Calculated properties

Ca₂BaSb₂ in P3̄m1, no. 164 by PBEsol -> E_form -1.06 eV per atom
LiAsCl6 in R-3 by SCAN (remark: doubtful: it includes the strain energy of another functional's geometry) -> E_form -0.91 eV per atom
Pb₂SSe in P3m1, no. 156 by PBEsol -> E_form -0.49 eV per atom
Ir₃Si in Pm3̄m, no. 221 by PBEsol -> E_form -0.18 eV per atom [lab value: Ir3Si (I4/mcm): formation enthalpy -36.7 kcal/mol (298 K)]
BaAlGa in P-6m2 by r2SCAN -> E_form -0.44 eV per atom
Rb3KF4 in Pm-3m by rSCAN -> E_form -2.85 eV per atom
BP in P63/mmc by PBEsol+D3(BJ) -> E_form 0.63 eV per atom [lab value: BP (cubic, F-43m): formation enthalpy -115.5 kJ/mol (298 K)]
PbSnNb₆ in Pm3̄, no. 200 by PET-MAD-S 1.6 (machine-learned potential) -> E_form -0.10 eV per atom
TiRu2 in I4/mcm by LDA (remark: doubtful: it includes the strain energy of another functional's geometry) -> E_form 0.12 eV per atom
InScN₂ in R3̄m, no. 166 by r2SCAN -> E_form -1.06 eV per atom
KCs₃H₄ in Pm3̄m, no. 221 by LDA -> E_form -0.28 eV per atom
Mo₂AsP in P6̄m2, no. 187 by PBE (remark: doubtful: it includes the strain energy of another functional's geometry) -> E_form -0.38 eV per atom
YGa2 in P6/mmm by PBE+rVV10L -> E_form -0.68 eV per atom [lab value: formation enthalpy -204 kJ/mol, or -0.706 eV per atom (give or take 0.024, by direct synthesis calorimetry)]
Cu₂MgGe in Fm3̄m, no. 225 by MS2 -> E_form -0.04 eV per atom
AlScN₂ in R3̄m, no. 166 by PET-OMAD-S (machine-learned potential) -> E_form -1.67 eV per atom
AlRu₃ in Immm, no. 71 by PET-OMat-S (machine-learned potential) -> E_form -0.14 eV per atom